Computed values

- Cs2PtH6(110) surface (Fm-3m), 9.4 Å slab: PET-OMat-S (machine-learned potential) E_surf 0.15 J/m2
- Ni2Cu5(100) surface (C2/m), 8.2 Å slab: DFT (r2SCAN) E_surf 2.00 J/m2
- SrMg2N2 (P-3m1), neutral Sr_i defect, 30-atom supercell, elemental reference states: DFT (r2SCAN) (remark: doubtful: it includes the strain energy of another functional's geometry) energy of formation 7.53 eV
- Cd5S4Se(11-20) surface (R3m), 4.2 Å slab: DFT (PBEsol) E_surf 0.34 J/m2
- TaSeS (P3m1): PBE+D3(BJ) density of electronic states g(E) within roughly 0.4 eV on either side of the Fermi level 0.464 states/eV per atom
- Sb2SeSI2 (Pmc21): PBE+D3(BJ) energy of mixing ΔE_mix (reference states: SbSeI and SbSI, both in space group Pnma) 4.122 meV atom⁻¹
- MgO (F-43m): HSE06+D3(BJ) calculated minimum direct energy gap 5.289 eV [experiment: MgO (Fm-3m): band gap 7.7 eV (approximate)]
- SrInAl2As (P3m1), Pb substituting for As, 1 in 6: rev-vdW-DF2 ΔE_sub 1.01 eV
- zinc-blende SiGe(110) surface, hydrogen-terminated film, 5.9 Å thick: DFT (PBE) CBM depth below vacuum 3.18 eV
- gamma-GaSe, Bi_Se defect (site 1 of 2), (0001)-oriented, in-plane biaxial strain of +2%, 1 of 14 sites doped: PBE+D3(BJ) lattice constant a 3.855 angstrom, c 23.42 angstrom, average distance from the impurity site to the 3 nearest atoms 2.684 angstrom, change in average atomic volume -0.098 %
- w-AlN(10-10) surface, 10.8 Å slab: PBEsol+D3(BJ) ionization potential 5.71 eV [experiment: AlN (P63mc): ionisation energy 9.5 eV (air-exposed epitaxial film, unchanged after sputter and anneal, synchrotron ARUPS)]
- Ni4AgZn5 (P4/mmm): MACE-MPA-0 (machine-learned potential) ΔEf -0.20 eV/atom
- InAl5N6 (P3m1), C substituting for N (site 4 of 6), 16.7% C: DFT (LDA) calculated energy separation between the highest filled and lowest empty states 0.000 eV, calculated largest spacing between adjacent energy levels near the Fermi level 0.207 eV
- tetragonal Mn2As (P4/nmm): DFT (r2SCAN) net magnetization 1.97 μ_B/atom
- Ni2InSb (Pmn2_1): DFT (PBEsol) density of electronic states g(E) within roughly 0.2 eV on either side of the Fermi level 0.381 states/eV per atom
- CdHg2ZnTe4 (I-4), In_Cd defect, 1-in-4 replacement: rev-vdW-DF2 (remark: doubtful: it includes the strain energy of another functional's geometry) ΔE_sub 0.63 eV
- Ge5Si9 (P1), neutral V_Si defect (site 6 of 9), 28-atom supercell: GFN1-xTB (tight binding) calculated energy separation between the highest filled and lowest empty states 0.000 eV
- Hg3Te2Br2 (I2_13), Sb_Te defect, 1-in-8 replacement: DFT (PBEsol) lattice constant a 9.681 angstrom, average distance from the impurity site to the 3 nearest atoms 2.691 angstrom, change in average atomic volume 1.950 %
- Cd2ZnCl6 (C2/m): HSE06@PBE calculated minimum direct energy gap 5.091 eV
- baddeleyite-type TaNO(010) surface, 7.6 Å slab: HSE06@PBE calculated band gap Eg 1.80 eV [experiment: bulk TaNO (P21/c): band gap 2.5 eV (approximate value)]
- RhCo (P63/mmc): MACE-MPA-0 (machine-learned potential) ΔEf 0.06 eV/atom
- osbornite (TiN): SevenNet-l3i5 (machine-learned potential) bulk modulus B0 290 GPa [experiment: bulk modulus 318 GPa (rock-salt)]
- wurtzite GaP(11-20) surface, 7.7 Å slab: DFT (PBEsol) ionization potential 5.54 eV [experiment: GaP (F-43m): ionisation energy 6 eV (approximate)]
- rutile VO2 (P42/mnm): DFT (LDA) V/N 9.3 Å³ per atom [experiment: volume 9.77 Å³/atom (diffraction)]
- Cu4Zn(110) surface (I4/m), 4.1 Å slab: DFT (PBE) density of electronic states g(E) within roughly 0.2 eV on either side of the Fermi level 0.328 states/eV per atom
- InGaPAs (P3m1), Pb_In defect (next to 3 As and 1 P), 1-in-8 replacement: DFT (PBEsol) calculated energy separation between the highest filled and lowest empty states 0.000 eV
- Sc2GaAlO6 (R3), neutral Al interstitial, 40-atom cell, from the pure elements: DFT (PBE) (remark: doubtful: it includes the strain energy of another functional's geometry) energy of formation 4.36 eV
- tetragonal PbTiO3 (P4mm): PBE0 calculated largest spacing between adjacent energy levels near the Fermi level 3.652 eV, calculated energy separation between the highest filled and lowest empty states 3.652 eV
- TlCl (Cmcm), Se substituting for Cl, 1 in 12: DFT (r2SCAN) lattice constant a 4.223 angstrom, unit-cell edge length b 12.19 angstrom, c 4.748 angstrom, average distance from the impurity site to the 5 nearest atoms 3.123 angstrom, change in average atomic volume -0.164 %
- Janus PtSSe: r2SCAN+rVV10 calculated band gap Eg 0.00 eV
- Cd4SSe2Te (P3m1): DFT (PBE) lattice constant a 4.413 angstrom, c 14.42 angstrom
- Al5P2As3(100) surface (I-4m2), 7.9 Å slab: DFT (r2SCAN) ionization potential 5.74 eV